Compound & Space group & observed & Theory & Remark & Result \\
\hline
La₆NiGe₂S₁₄ & P3 & - & r²SCAN & - & highest phonon frequency 434 cm-1; highest longitudinal phonon frequency at gamma 434 cm-1; mean phonon frequency 192 cm-1; Debye temperature of the mean phonon frequency 368 K; widest phonon gap 45 cm-1; zero point energy 35.6 meV/atom \\
Pb₃Zn₃WO₆(PO₄)₂ & P321 & - & r²SCAN & - & highest phonon frequency 1114 cm-1; highest longitudinal phonon frequency at gamma 1105 cm-1; mean phonon frequency 374 cm-1; Debye temperature of the mean phonon frequency 717 K; widest phonon gap 132 cm-1; zero point energy 69.5 meV/atom \\
Sc₅Sn₃ & P6₃/mcm & - & r²SCAN & - & highest phonon frequency 281 cm-1; mean phonon frequency 160 cm-1; Debye temperature of the mean phonon frequency 306 K; widest phonon gap 8 cm-1; zero point energy 29.7 meV/atom; isochoric specific heat at 298 K 0.325 J/(g K) \\
Ca₂YAgSe₄ & P2/m & - & r2SCAN+rVV10 & - & highest phonon frequency 272 cm-1; highest longitudinal phonon frequency at gamma 272 cm-1; mean phonon frequency 132 cm-1; Debye temperature of the mean phonon frequency 253 K; widest phonon gap 0 cm-1; zero point energy 24.5 meV/atom \\
Ba(OH)Br & Pnma & - & r²SCAN & - & highest phonon frequency 3789 cm-1; highest longitudinal phonon frequency at gamma 3789 cm-1; mean phonon frequency 503 cm-1; Debye temperature of the mean phonon frequency 965 K; widest phonon gap 3220 cm-1; zero point energy 93.6 meV/atom \\
Hf₂N₂S & P3̄m1 & - & r²SCAN & - & highest phonon frequency 728 cm-1; highest longitudinal phonon frequency at gamma 696 cm-1; mean phonon frequency 333 cm-1; Debye temperature of the mean phonon frequency 640 K; widest phonon gap 79 cm-1; zero point energy 62.0 meV/atom \\
Cu2HgSiSe2S2 & C2 & - & r²SCAN & - & highest phonon frequency 501 cm-1; highest longitudinal phonon frequency at gamma 501 cm-1; mean phonon frequency 187 cm-1; Debye temperature of the mean phonon frequency 359 K; widest phonon gap 89 cm-1; zero point energy 34.8 meV/atom \\
HfSnS3 & Pnma & - & r2SCAN+rVV10 & - & highest phonon frequency 338 cm-1; mean phonon frequency 189 cm-1; Debye temperature of the mean phonon frequency 362 K; widest phonon gap 22 cm-1; zero point energy 35.1 meV/atom; isochoric specific heat at 298 K 0.291 J/(g K) \\
Na₃LiP₂O₇ & C222₁ & - & r²SCAN & - & highest phonon frequency 1199 cm-1; highest longitudinal phonon frequency at gamma 1199 cm-1; mean phonon frequency 442 cm-1; Debye temperature of the mean phonon frequency 849 K; widest phonon gap 151 cm-1; zero point energy 82.3 meV/atom \\
Sr₅Mn₅O₁₃ & P4/m & - & r2SCAN+U & - & highest phonon frequency 741 cm-1; highest longitudinal phonon frequency at gamma 721 cm-1; mean phonon frequency 315 cm-1; Debye temperature of the mean phonon frequency 604 K; widest phonon gap 19 cm-1; zero point energy 58.5 meV/atom \\
PbTiO3 & P2/c & PbTiO3 (P4mm): Debye temperature = 337 K (polycrystal, calorimetric, specific heat) & r²SCAN & - & highest phonon frequency 916 cm-1; highest longitudinal phonon frequency at gamma 915 cm-1; mean phonon frequency 317 cm-1; Debye temperature of the mean phonon frequency 609 K; widest phonon gap 162 cm-1; zero point energy 59.0 meV/atom \\
CuAl2CrTi2S8 & Cm & - & r²SCAN & may be too low, without LO-TO splitting & highest phonon frequency 454 cm-1 \\
LuPt₂Si₂ & P4/nmm & - & r²SCAN & - & highest phonon frequency 414 cm-1; mean phonon frequency 186 cm-1; Debye temperature of the mean phonon frequency 356 K; widest phonon gap 123 cm-1; zero point energy 34.5 meV/atom; isochoric specific heat at 298 K 0.184 J/(g K) \\
SrScIrO₆ & P312 & - & r²SCAN & may be too low, without LO-TO splitting & highest phonon frequency 735 cm-1 \\
MnP-type RhSb & - & - & r²SCAN & - & highest phonon frequency 219 cm-1; mean phonon frequency 142 cm-1; Debye temperature of the mean phonon frequency 272 K; widest phonon gap 0 cm-1; zero point energy 26.4 meV/atom; isochoric specific heat at 298 K 0.213 J/(g K) \\
Na₂Ag₃Cl₈ & C2/m & - & r2SCAN+rVV10 & may be too low, without LO-TO splitting & highest phonon frequency 296 cm-1 \\
Cr23C6-type Ni₂₀Al₃B₆ & - & - & r²SCAN & - & highest phonon frequency 585 cm-1; mean phonon frequency 289 cm-1; Debye temperature of the mean phonon frequency 554 K; widest phonon gap 129 cm-1; zero point energy 53.7 meV/atom; isochoric specific heat at 298 K 0.459 J/(g K) \\
MgZnSe₂ & Pnma & - & r2SCAN+rVV10 & - & highest phonon frequency 369 cm-1; mean phonon frequency 167 cm-1; Debye temperature of the mean phonon frequency 320 K; widest phonon gap 9 cm-1; zero point energy 31.1 meV/atom; isochoric specific heat at 298 K 0.376 J/(g K) \\
Na₂MgSn & P6₃/mmc & - & r²SCAN & - & highest phonon frequency 256 cm-1; highest longitudinal phonon frequency at gamma 254 cm-1; mean phonon frequency 138 cm-1; Debye temperature of the mean phonon frequency 265 K; widest phonon gap 47 cm-1; zero point energy 25.7 meV/atom \\
CaMnGe₂O₆ & C2/c & - & r2SCAN+U & - & highest phonon frequency 887 cm-1; highest longitudinal phonon frequency at gamma 866 cm-1; mean phonon frequency 370 cm-1; Debye temperature of the mean phonon frequency 711 K; widest phonon gap 157 cm-1; zero point energy 68.9 meV/atom \\
LiFePO4 & Pnma & - & r2SCAN+U & - & highest phonon frequency 1162 cm-1; highest longitudinal phonon frequency at gamma 1162 cm-1; mean phonon frequency 455 cm-1; Debye temperature of the mean phonon frequency 873 K; widest phonon gap 280 cm-1; zero point energy 84.6 meV/atom \\
BaCaGaF7 & P2/c & - & r²SCAN & - & highest phonon frequency 587 cm-1; mean phonon frequency 259 cm-1; Debye temperature of the mean phonon frequency 497 K; widest phonon gap 40 cm-1; zero point energy 48.1 meV/atom; isochoric specific heat at 298 K 0.564 J/(g K) \\
HgZnTe₂ & Pna2₁ & - & r2SCAN+rVV10 & - & highest phonon frequency 194 cm-1; highest longitudinal phonon frequency at gamma 194 cm-1; mean phonon frequency 106 cm-1; Debye temperature of the mean phonon frequency 203 K; widest phonon gap 21 cm-1; zero point energy 19.7 meV/atom \\
Cu3GeO4 & Pmn21 & - & r²SCAN & may be too low, without LO-TO splitting & highest phonon frequency 762 cm-1 \\
Cu₂HfTe₃ & C2/m & - & r²SCAN & may be too low, without LO-TO splitting & highest phonon frequency 212 cm-1 \\
La₂NTeF & I4̄m2 & - & r²SCAN & - & highest phonon frequency 525 cm-1; highest longitudinal phonon frequency at gamma 524 cm-1; mean phonon frequency 205 cm-1; Debye temperature of the mean phonon frequency 394 K; widest phonon gap 65 cm-1; zero point energy 38.2 meV/atom \\
LaFe₂SnO₆ & P1 & - & r2SCAN+U & - & highest phonon frequency 633 cm-1; highest longitudinal phonon frequency at gamma 627 cm-1; mean phonon frequency 324 cm-1; Debye temperature of the mean phonon frequency 621 K; widest phonon gap 0 cm-1; zero point energy 60.2 meV/atom \\
orthorhombic perovskite NaUO₃ & - & - & r2SCAN+U & - & highest phonon frequency 785 cm-1; mean phonon frequency 269 cm-1; Debye temperature of the mean phonon frequency 515 K; widest phonon gap 258 cm-1; zero point energy 50.0 meV/atom; isochoric specific heat at 298 K 0.343 J/(g K) \\
LiVCl₄ & P1̄ & - & r2SCAN+U+rVV10 & - & highest phonon frequency 411 cm-1; highest longitudinal phonon frequency at gamma 411 cm-1; mean phonon frequency 209 cm-1; Debye temperature of the mean phonon frequency 401 K; widest phonon gap 0 cm-1; zero point energy 38.9 meV/atom \\
RuSi & C2/m & - & r²SCAN & - & highest phonon frequency 425 cm-1; mean phonon frequency 245 cm-1; Debye temperature of the mean phonon frequency 469 K; widest phonon gap 0 cm-1; zero point energy 45.5 meV/atom; isochoric specific heat at 298 K 0.341 J/(g K) \\
SbOF₃ & P2₁2₁2₁ & - & r²SCAN & - & highest phonon frequency 899 cm-1; highest longitudinal phonon frequency at gamma 899 cm-1; mean phonon frequency 333 cm-1; Debye temperature of the mean phonon frequency 640 K; widest phonon gap 162 cm-1; zero point energy 62.0 meV/atom \\
InGa₇O₁₂ & P1̄ & - & r²SCAN & - & highest phonon frequency 797 cm-1; highest longitudinal phonon frequency at gamma 786 cm-1; mean phonon frequency 385 cm-1; Debye temperature of the mean phonon frequency 738 K; widest phonon gap 0 cm-1; zero point energy 71.5 meV/atom \\